First-principles data

| Crystal | Space group | System | Functional | Volume [Å³/atom] | measured |
|---|---|---|---|---|---|
| Ga4P2SbAs | Cm | - | GFN1-xTB (tight binding) | 24.3 | - |
| rhombohedral Bi | - | - | PET-OMat-S (machine-learned potential) | 36.7 | volume = 35.38 Å³/atom (diffraction) |
| ScTaAlAs | Pmmn | - | PBEsol | 18.8 | - |
| orthorhombic ordered Sn0.25Ge0.75O2 | Cmmm | -4.5% axial strain in the [001] direction | PBE | 10.3 | - |